Na2CoGeO4 (Pmn21, #31), spins alternating (001) planes by mBJ → net magnetic moment μ 0.00 μB per atom
VAlO3 (R3c, #161), spins ferromagnetic by PBE+U → net magnetic moment μ 0.40 μB per atom
H2CoO2 (P-3m1, #164), -1.5% biaxial strain in the (0001) plane by LDA → net magnetic moment μ 0.60 μB per atom
Fe2SiO4 (Fmm2, #42), +2.25% shear strain between [010] and [100] by LDA → net magnetic moment μ 0.00 μB per atom
LaCrGe2 (Cmcm), +3.38% shear strain between [100] and [001] by PBE → net magnetic moment μ 0.87 μB per atom
Mg6CoNi2 (P2, #3) by PBEsol → net magnetic moment μ 0.09 μB per atom
Tb3Al (Pm-3m, #221) by rSCAN → net magnetic moment μ 4.94 μB per atom
HgNiO2 (R-3m), on the lattice of CdNiO2 by LDA → net magnetic moment μ 0.00 μB per atom
FeCoPtNi (Pmmm, #47), +1.6% biaxial strain in the (010) plane by PBEsol → net magnetic moment μ 1.39 μB per atom [experimental value: unstrained FeCoPtNi (alloy, Fm-3m): saturation moment per atom 1.452 μB (50 K, isothermal magnetization)]
Co5Pd3Pb2Ge2 (Pmm2, #25), at 4.5 GPa by RPBE → net magnetic moment μ 0.22 μB per atom
Sr2FeO3Cl (P4/nmm, #129), +3% uniaxial strain along [110] by PBEsol → net magnetic moment μ 0.62 μB per atom
K2MnC2O6 (Fdd2) by PBE+U → net magnetic moment μ 0.00 μB per atom